According to PW91, the (11-20) facet of VLiO₂ (R-3m) (8.3 Å thick film) (remark: doubtful: it includes the strain energy of another functional's geometry) has a surface energy γ of 0.98 J m-2.
According to r2SCAN meta-GGA, a neutral Bi-on-Te antisite (BiTe) (site 1 of 6) in Bi₂ScSbTe₆ (Cm) (supercell of 30 atoms) (remark: doubtful: the moment doesn't fit the electron count, so bands are partly filled on this k-mesh) has a total spin magnetic moment of the cell of 0.761 μB and a highest spin magnetic moment among all atomic sites of 0.065 μB.
At the rVV10 level, a neutral Mo-on-S antisite (MoS) in ordered W₀.₅Mo₀.₅S₀.₅Se₁.₅ (Pmn2₁) (relative to the pure elements, supercell of 24 atoms) shows a formation energy of 5.34 eV.
At the GGA-PBEsol level, the (100) facet of CoFeTe₂ (Imm2) (5.9 Å thick film) shows an average nearest-neighbour interatomic distance of 2.432 Å, a slab thickness d between the centres of the outermost atoms of 4.159 Å and a shortest interatomic contact of 2.327 Å.
At the PET-OMat-S (machine-learned potential) level, a Zr dopant on a Ti site (ZrTi) (site 1 of 2) in ordered Hf₀.₂₅Ti₀.₇₅N (Cmmm) (1 out of 12) shows a substitution energy of 0.10 eV.
According to GGA-PBEsol, ordered Ta₀.₅Nb₀.₅N (P-6m2) has a C13 of 185.2 GPa, a C33 of 673.4 GPa, a C44 of 220.4 GPa, a Poisson's ratio from the Hill-averaged bulk and shear moduli of 0.238, a longitudinal sound velocity vl (polycrystalline) of 7.361 km/s and an isotropic aggregate VS of 4.313 km/s.
According to GGA-PBE, Pb2SSe (P3m1) has a calculated maximum gap around the Fermi energy of 1.192 eV and a calculated gap between the highest occupied and lowest unoccupied levels of 1.192 eV. Experiment gives PbS0.5Se0.5 (alloy, Fm-3m) a band gap of 0.33 eV (300 K).
According to GGA-PBE, a Cd dopant on a Ga site (CdGa) in GaLaBaO₄ (P2₁2₁2₁) (1 out of 4) has a total spin magnetic moment of the cell of 0.999 μB and a highest spin magnetic moment among all atomic sites of 0.219 μB.